| formula | space group | system | theory | remark | result | experimental value |
|---|---|---|---|---|---|---|
| Sc2Ti2O7 | C2/m | - | GW (G0W0 from r2SCAN) | - | calculated band gap 5.78 eV | - |
| ZnNi$_9$Si$_2$ | No. 123 | - | r2SCAN + spin-orbit coupling | - | anisotropy constant K -0.019 MJ/m³; magnetocrystalline anisotropy energy -0.0030 meV per magnetic atom | - |
| Ir$_4$Sc$_5$Si$_{10}$ | No. 127 | Mössbauer hyperfine parameters of 193Ir | DFT-r2SCAN | - | ΔE$_Q$(Ir) -1.50 mm/s; main component V$_{zz}$ of the EFG tensor at Ir -9.60 ×10²¹ V/m²; EFG asymmetry parameter η at the Ir site 0.28 | - |
| In$_4$CdP$_4$S | No. 160 | - | HSE06 + spin-orbit coupling | - | intrinsic electrical conductivity divided by the relaxation time at 600 K 1.3e-05 ×10¹⁸ per Ω m s | - |
| Mn$_4$CrTa$_5$ | No. 123 | - | r2SCAN + spin-orbit coupling | - | anisotropy constant K 0.090 MJ/m³; magnetocrystalline anisotropy energy 0.080 meV per magnetic atom | - |
| GaPt$_3$Fe | No. 15 | - | r2SCAN + spin-orbit coupling | - | Fe orbital moment for magnetization along the b axis 0.060 μ_B; Ga orbital moment for magnetization along the b axis -0.002 μ_B; orbital magnetic moment of iron with spins along [1 0 0.80] 0.064 μ_B; orbital magnetic moment of gallium with spins along [1 0 0.80] -0.003 μ_B | - |
| La2TaPt3Si4 | P-4m2 | - | DFT-r2SCAN | - | main component V$_{zz}$ of the EFG tensor at Ta 1.22 ×10²¹ V/m²; EFG asymmetry parameter η at the Ta site 0.00 | - |
| GaZn$_2$Pt$_4$Ti | No. 123 | - | DFT-r2SCAN | - | main component V$_{zz}$ of the EFG tensor at Pt -13.5 ×10²¹ V/m²; EFG asymmetry parameter η at the Pt site 0.46 | - |
| TiBr$_2$ | No. 186 | - | r2SCAN+U+rVV10 | - | Néel temperature 21 K; T$_{MFA}$ 49 K | - |
| In$_3$Sc$_5$Ca | No. 193 | - | DFT-r2SCAN | - | T$_{MFA}$ 204 K; Curie–Weiss θ 203 K | - |
| orthorhombic Sr$_2$In$_2$O$_5$(100)/tetragonal cadmium silicon arsenide (101) interface | - | - | r2SCAN+rVV10 | - | work of separation 1.02 J/m^2; interface dipole (ID) -1.13 eV | - |
| Co$_2$Sc$_3$Ge$_3$ | No. 63 | - | DFT-r2SCAN | - | Néel temperature 152 K | - |
| CrRh6Ir2 | C2/m | - | DFT-r2SCAN | - | main component V$_{zz}$ of the EFG tensor at Ir 4.13 ×10²¹ V/m²; EFG asymmetry parameter η at the Ir site 0.02 | - |
| IrLa$_6$Br$_{10}$ | No. 2 | - | DFT-HSE06 | - | calculated band gap 0.57 eV | - |
| melt-quenched amorphous Sb$_{13}$Ge$_9$S$_{55.4}$Te$_{22.6}$ | - | - | a learned potential | - | ⟨CN⟩ 2.340 | - |
| KNiOs2O8 | C2/m | - | r2SCAN+U | - | main component V$_{zz}$ of the EFG tensor at Os -10.5 ×10²¹ V/m²; EFG asymmetry parameter η at the Os site 0.55; absolute value of eQV_zz/h at the osmium nucleus 218 MHz; max. NQR freq. (Os) 115 MHz | - |
| a-InGaZnO4 | - | substitutional Nb impurity at the Zn site (Nb_Zn), site-averaged | DFT-HSE06 | this method failed its lab check; a learned potential made the glass; only 2 of 6 sites gave a value | E$_{CBM}$ - E(3+/2+) -0.37 eV; E(2+/+) - E$_{VBM}$ 2.44 eV; E$_{CBM}$ - E(2+/+) 0.34 eV | - |
| CdSn0.9Ge0.1As2 | I-42d | random alloy | DFT-HSE06 | - | calculated band gap 0.29 eV | - |
| Cmcm HfGe2(001) on P3121 GeO2(10-10) | - | - | r2SCAN+rVV10 | - | shortest nearest-neighbour distance across the interface 1.81 Å; interface dipole (ID) -1.46 eV | - |
| BaSr2Au | R-3m | 197Au Mössbauer spectrum | DFT-r2SCAN | - | ΔE$_Q$(Au) 0.26 mm/s; main component V$_{zz}$ of the EFG tensor at Au 2.43 ×10²¹ V/m²; EFG asymmetry parameter η at the Au site 0.00 | - |
| Ti$_3$Pb$_2$O$_8$ | No. 12 | Ti$_{i}$, at the allowed chemical potentials that minimize its formation energy | r2SCAN+rVV10 with HSE06 band edges | further charges may be stable | ΔH$_f$ (E$_F$ = E$_{VBM}$ + E$_g$/2) 0.11 eV | - |
| Fe$_3$Mn$_2$Ge | No. 141 | - | r2SCAN + spin-orbit coupling | - | orbital moment per Mn atom (M ∥ c) 0.015 μ_B; local orbital moment on Mn for spin quantisation along the a axis 0.014 μ_B; local orbital moment on Ge for spin quantisation along the a axis 0.000 μ_B | - |
| HgLi$_2$NaF$_8$ | No. 10 | - | DFT-r2SCAN | - | magnitude of the Hg spin magnetic moment with spin-orbit coupling 0.57 μ_B | - |
| GaFeCrV | No. 216 | - | DFT-r2SCAN | - | vanadium 3d density of states at the Fermi energy per eV per vanadium atom 0.62; chromium 3d density of states at the Fermi energy per eV per chromium atom 0.62; iron 3d density of states at the Fermi energy per eV per iron atom 0.95; gallium 4s density of states at the Fermi energy per eV per gallium atom 0.040; gallium 4p density of states at the Fermi energy per eV per gallium atom 0.28 | - |
| MnNiCuSe$_3$ | No. 11 | - | r2SCAN + spin-orbit coupling | - | orbital magnetic moment of copper with spins along [1 0 0.74] 0.004 μ_B; orbital magnetic moment of nickel with spins along [1 0 0.74] 0.067 μ_B; orbital magnetic moment of manganese with spins along [1 0 0.74] 0.024 μ_B; μ$_{orb}$ of Cu (spins ∥ [3 0 −2]) 0.003 μ_B; μ$_{orb}$ of Ni (spins ∥ [3 0 −2]) 0.059 μ_B; μ$_{orb}$ of Mn (spins ∥ [3 0 −2]) 0.021 μ_B | - |
| Fe$_2$Cu$_2$Ge$_4$O$_{13}$ | No. 11 | - | DFT-r2SCAN | - | Néel temperature 67 K; T$_{MFA}$ 158 K; Curie–Weiss θ -183 K; bandwidth of the spin-wave dispersion 43 meV; maximum magnon velocity 8.0 km/s; min. magnon speed 3.8 km/s | Néel temperature 39 K (from susceptibility and heat capacity, on a single crystal) |
| AuY$_6$Se$_3$S$_2$ | No. 12 | Mössbauer hyperfine parameters of 197Au | DFT-r2SCAN | - | ΔE$_Q$(Au) -0.21 mm/s; main component V$_{zz}$ of the EFG tensor at Au -1.95 ×10²¹ V/m²; EFG asymmetry parameter η at the Au site 0.14 | - |
| CoNiPt2 | Cmmm | - | r2SCAN + spin-orbit coupling | - | orbital moment per Ni atom (M ∥ c) 0.029 μ_B; orbital moment per Pt atom (M ∥ c) 0.105 μ_B; local orbital moment on Co for spin quantisation along the a axis 0.065 μ_B; local orbital moment on Ni for spin quantisation along the a axis 0.023 μ_B | - |
| Na$_6$OsO$_8$ | No. 2 | - | DFT-r2SCAN | - | binding energy per atom relative to free atoms (SOC included) 3.92 eV atom⁻¹ | - |
| SnGaCa | No. 194 | hole transport | HSE06 + spin-orbit coupling | - | (S²σ/τ)_max at T = 600 K 1.8 ×10¹⁰ W/(m K² s); (S²σ/τ)_max at T = 900 K 2.6 ×10¹⁰ W/(m K² s) | - |
| AuCuSi$_2$ | No. 10 | Mössbauer hyperfine parameters of 197Au | DFT-r2SCAN | - | ΔE$_Q$(Au) 4.91 mm/s; main component V$_{zz}$ of the EFG tensor at Au 46.2 ×10²¹ V/m²; EFG asymmetry parameter η at the Au site 0.13 | - |
| Zn$_2$Ca$_3$Sr$_4$ | No. 12 | - | DFT-r2SCAN | - | main component V$_{zz}$ of the EFG tensor at Zn -1.80 ×10²¹ V/m²; EFG asymmetry parameter η at the Zn site 0.92; absolute value of eQV_zz/h at the zinc nucleus 5.30 MHz; max. NQR freq. (Zn) 1.42 MHz | - |